Computed values

Q: What does PBEsol give for Ge₃Si in R3m (under biaxial strain of +2.4% in the (112̄0) plane, other dimensions fixed) (remark: without LO-TO splitting)?
A: The highest phonon wavenumber at q = 0 (without LO–TO splitting) is 374 cm^-1.

Q: What does vdW-DF-cx give for hcp Au in P63/mmc?
A: The N(E) within ~0.2 eV of EF is 0.294 states/eV per atom and the mean Fermi speed is 13.20 10⁵ m/s.

Q: What does LDA (VWN) give for CdCoO₂ in R3̄m (+3.6% biaxial strain parallel to (0001))?
A: The magnetic moment is 0.76 μ_B/atom.

Task: estimate the AM05 result for Mg₄NPCl₂ in I4̄m2.
Answer: hole effective mass (harmonic mean over directions) 0.907 mₑ

Q: What does LDA give for HfNbC₂ in P4/mmm?
A: The N(E) within ~0.4 eV of EF is 0.305 states/eV per atom.

Q: What does SevenNet-0 (machine-learned potential) give for Sr₄PtO₆ in R3̄c (ε_[11̄00] = -1%, uniaxial)?
A: The cell volume per atom is 15.3 Å3/atom.
In the lab, unstrained Sr4PtO6 (R-3c) shows a volume of 14.81 Å³/atom (diffraction).

Q: What does r²SCAN give for Sr₂BiTaO₆ in Pmm2 (at a pressure of 6 GPa) (remark: doubtful)?
A: The conduction-band effective mass is 1.30 mₑ.

Q: What does optB86b-vdW+U give for Sr₂ZrMnO₆ in P4/mmm (remark: not the ground state)?
A: The largest atomic spin magnetic moment is 3.243 μB.

Q: What does PBE give for Sn₄GeC₃ in P4̄3m?
A: The incompressibility is 90 GPa.

Q: What does HSE06@PBE give for SrAg4BaO4 in C2?
A: The computed VBM–CBM gap is 2.68 eV.

Task: estimate the LDA result for Bi2Sb2Se3STe2 in R3m.
Answer: formation energy per atom -0.24 eV atom⁻¹

Q: What does PBEsol give for AuSn₂Sb₂ in Aea2?
A: The unit-cell edge length a is 6.567 Å, the lattice constant b is 12.06 Å, the lattice constant c is 6.408 Å, the ρ is 8.869 g/cm³ and the mean distance to the closest neighbouring atom is 2.878 Å.